First-principles data

| Formula | Space group | System | measured | Functional | Volume [Å³ per atom] |
|---|---|---|---|---|---|
| rhombohedral GaAlBi2 | R3m, #160 | - | - | SevenNet-l3i5 (machine-learned potential) | 34 |
| trigonal SnGe2Te3 | P-3m1, #164 | +1.5% strain applied along the [11-20] axis | - | PET-OMat-S (machine-learned potential) | 29 |
| tetragonal Cd2SnSe2Te | I4/mmm, #139 | - | - | MACE-MPA-0 (machine-learned potential) | 27 |
| rhombohedral Li2NbBiO6 | R3, #146 | under biaxial strain of -1% in the (0001) plane | - | SevenNet-0 (machine-learned potential) | 12 |
| YAlSe3 | R-3c | - | - | PBEsol | 22 |
| monoclinic GeSi8C3 | Cm, #8 | +1% strain applied along the [001] axis | - | GFN1-xTB (tight binding) | 17 |
| tetragonal Cu2MgSnS4 (copper magnesium tin sulfide) | I-4, #82 | - | - | PET-MAD-S 1.6 (machine-learned potential) | 21 |
| tetragonal C5SnN8 | I-4, #82 | under 6 GPa | - | PBEsol | 8 |
| paraelectric lithium metaniobate | - | under biaxial strain of -3% in the (11-20) plane | unstrained LiNbO3 (R-3c): volume = 10.29 Å³/atom (diffraction) | PET-OMAD-S (machine-learned potential) | 10 |
| ScGaAl2O6 | R3 | - | - | SevenNet-0 (machine-learned potential) | 10 |
| Nb2TaN3 | P-6m2 | - | - | PBEsol | 10 |
| orthorhombic CaMg4Fe | Pmma, #51 | - | - | PBE | 24 |